Simulation summary

Formula; Space group; System; Method; Result; observed
ordered WS1.75Se0.25; P3m1; -; PBE+D3(BJ); atomic volume 18 Å3/atom; -
TaWMo2; Cmm2; -; PBEsol; formation energy per atom -0.1 eV per atom; -
CdS; P63mc; -; Stillinger-Weber (force field); atomic volume 25 Å3/atom; CdS (F-43m): volume = 24.81 Å³/atom (diffraction)
ordered Hf0.5Zr0.5O2; P-4m2; P = 3 GPa; PBEsol; calculated smallest direct gap 4.339 eV; -